Within HSE03, an atomically thin sheet of PdSe6I2 in No. 2 (4-layer stack) is found to have a calculated direct gap Eg,dir of 1.540 eV.
A neutral P vacancy in AlBNP in R3m (64-atom cell, from the pure elements) was studied in MACE-MPA-0+D3(BJ) (machine-learned potential), where its formation energy E_f equals 3.0 eV.
Within HSE, the (010) surface of In2MnNiO6 in P21/c (10.6 Å film) is found to have an ionization potential (IP) of 7.2 eV.
A Pb atom occupying a Ge lattice site (Pb_Ge) in Na2Ga2GeS6 in No. 43 (1 in every 4 substituted) was studied in r²SCAN+rVV10 (remark: doubtful: it includes the strain energy of another functional's geometry), where its ΔE_sub equals 1.3 eV.
Within vdW-DF-cx, a Ni atom occupying a Li lattice site (Ni_Li) (site 2 of 2) in Cs2Li3GaO4 in No. 72 (1 in every 12 substituted) is found to have a net spin magnetisation per cell of 1 μ_B and a maximum site-projected spin moment of 0.854 μ_B.
ordered Hf0.5Zr0.5Ta2MoC3 in No. 6 was studied in N12 (remark: doubtful: it includes the strain energy of another functional's geometry), where its alloy formation enthalpy from the R3m parent compounds HfTa2MoC3 and ZrTa2MoC3 equals 0.801 meV/atom.
LaZnC in C2/m was studied in HSE12s, where its DOS near EF (about ±0.4 eV) equals 0.589 states/eV per atom.
Within PET-MAD-S 1.6+D3(BJ) (machine-learned potential), an atomically thin sheet of As2O3 in No. 5 (4-layer stack) is found to have a cleaving energy of 0.2 J m-2.
Within SCAN+rVV10, an atomically thin sheet of GaBNP is found to have an ionization potential (IP) of 5.6 eV.
An atomically thin sheet of Na2HfI6 in No. 148 (1L) was studied in HSE06+D3, where its calculated direct gap Eg,dir equals 3.475 eV.
HfNbC in No. 8 was studied in GGA-PBEsol, where its atomic volume equals 15 A^3/atom.
Within r²SCAN-L, an Au atom occupying a Sn lattice site (Au_Sn) in Sr3Sn2O7 in No. 63 (1 in every 4 substituted) (remark: doubtful: it includes the strain energy of another functional's geometry) is found to have a ΔE_sub of 6.2 eV.
Ba2HgO2Br2 in No. 12 was studied in MACE-MPA-0+D3(BJ) (machine-learned potential), where its B0 equals 34 GPa.
A Zr atom occupying a Ti lattice site (Zr_Ti) in NiAs-type TiSe in No. 194 (1 in every 18 substituted) was studied in PET-OMat-S (machine-learned potential), where its ΔE_sub equals -0.2 eV.
Rb2InBr5 in No. 123 was studied in GGA-PBEsol, where its average high-frequency dielectric constant equals 3.118 and its polarization-averaged long-wavelength refractive index equals 1.766.
Ta6RhPt5 (0 0 1) in No. 71 (11.8 Å thick) was studied in HISS, where its E_vac − EF equals 4.5 eV.
Neutral Ga on the Al site (Ga_Al) in GaAlSe3 in No. 161 (supercell size: 30 atoms, reference: pure elements) was studied in rVV10 (remark: doubtful: it includes the strain energy of another functional's geometry), where its formation energy E_f equals 1.1 eV.
MnPtNi4 in No. 10 was studied in PET-OMat-S (machine-learned potential), where its G_Hill equals 88.27 GPa, its E_VRH equals 224.5 GPa, its ν_VRH equals 0.272, its longitudinal wave velocity of the polycrystalline aggregate equals 5.025 km s⁻¹, its transverse wave speed cT in a polycrystalline solid equals 2.814 km s⁻¹ and its θD from elastic constants equals 406.9 K.
A Si atom occupying an In lattice site (Si_In) in monoclinic InNbO4 (1 in every 4 substituted) was studied in GGA-PBEsol, where its ΔE_sub equals -0.4 eV.
Within rMS-RPBEl, the (100) surface of TaIr2Ga in I4/mmm (6.0 Å film) (remark: doubtful: the cell isn't fully relaxed) is found to have a DOS near EF (about ±0.2 eV) of 0.881 states/eV per atom.
Within HSE, MnAu2Ag (1 0 0) in No. 119 (4.0 Å thick) is found to have a maximum site-projected spin moment of 4.648 μ_B.
Within DFT-LDA, SrAg2GeS4 in No. 23 (remark: doubtful: the gap is so narrow that the bands may be inverted) is found to have a reciprocal of the direction-averaged inverse hole effective mass of 0.416 m_0.
The (101) surface of MoSi2-type Au2Al in I4/mmm (15.6 Å film) was studied in HSE, where its E_vac − EF equals 4.7 eV.
As measured, undoped KCdCO3F (P-6m2) has an optical gap of 5.46 eV (powder, UV-vis diffuse reflectance). Cl substituting for O in KCdCO3F in P-6c2 (1 in 18) was studied in GGA-PBEsol, where its calculated largest energy gap near the Fermi level equals 2.638 eV and its calculated highest occupied to lowest unoccupied eigenvalue gap equals 0.000 eV.